Simulation summary

ordered Ga$_{0.625}$Al$_{0.375}$As (space group P3m1, No. 156), P3m1 ordered phase, 38% dissimilar pairs by DFT (LDA) (remark: doubtful: it includes the strain energy of another functional's geometry) -> configurational energy relative to the ordered P3m1 structure containing 25% unlike pairs 0.588 meV atom⁻¹
ordered Hf$_{0.25}$Zr$_{0.75}$N (space group Pm-3m, No. 221) by PET-OMAD-S (machine-learned potential) -> bulk elastic modulus 249 GPa
Al1 Au1 Cu2 (space group Fm-3m, No. 225), under an applied pressure of 2.5 GPa by DFT-PBE -> near-Fermi-level density of states (DOS, window half-width ≈ 0.2 eV) 0.264 states/eV per atom, average Fermi velocity 12.35 10⁵ m/s
Ag1 Au1 Gd1 In4 (space group Pnma, No. 62) by PBE+U -> maximum local spin moment 6.960 Bohr magnetons
A15 Ti$_{3}$Ir (space group Pm-3n, No. 223), ε$_{biax}$ = -1% in the (111) plane by DFT-PBE -> near-Fermi-level density of states (DOS, window half-width ≈ 0.2 eV) 1.314 states/eV per atom, E(ε) − E(0) -0.779 meV atom⁻¹, average in-plane stress (tensile positive) -0.404 GPa
cubic WO$_{3}$ by WC -> volume 13.9 Å³/atom [measured: WO3 (P21/c): volume = 13.22 Å³/atom (diffraction)]
Ge7 Pb1 (space group Pmm2, No. 25) by GFN1-xTB (tight binding) -> bulk elastic modulus 62 GPa
wolframite-type ScTaO$_{4}$ (space group P2/c, No. 13), under an applied pressure of 5 GPa by DFT-PBE -> calculated energy gap 4.13 eV
Ge1 O4 Zr1 (space group Cmmm, No. 65) by DFT-PBE -> electron effective mass 0.39 m0
SnPbGe2 (space group P-4m2) by r2SCAN+SOC (remark: doubtful) -> near-Fermi-level density of states (DOS, window half-width ≈ 0.2 eV) 0.091 states/eV per atom
Mo3RuNi2Si3 (space group P3m1), -0.5% biaxial strain in the (0001) plane by DFT-PBE -> ε$_{zz}$ (z normal to the (0001) plane) 0.430 %
Cl1 N1 Zr1, sheet, biaxial strain ε$_{∥}$ = +2.4% by DFT (r2SCAN) -> conduction band minimum below the vacuum level 4.83 eV
ordered Hf$_{0.5}$Zr$_{0.5}$O$_{2}$ (space group Pc, No. 7) by DFT-PBE -> formation energy from the elements -3.50 eV atom⁻¹
ordered Zr$_{0.5}$Ti$_{0.5}$Ge$_{2}$O$_{6}$ (space group C2, No. 5), strained +3.6% in shear between [001] and [010] by DFT-PBE -> mean nearest-neighbour distance 1.792 Å, distance from germanium to the furthest atom in its first coordination sphere 1.807 Å
trigonal LiNbO$_{3}$, uniaxial strain ∥ [0001]: -0.8% by PET-OMat-S+D3(BJ) (machine-learned potential) -> E(ε) − E(0) 0.352 meV atom⁻¹, uniaxial tensile stress (negative in compression) -1.373 GPa
Al1 N1 (space group F-43m, No. 216) by AM05 -> formation energy from the elements -1.48 eV atom⁻¹ [measured: Al1 N1 (hexagonal, P63mc): formation enthalpy = -318 kJ/mol (298 K)]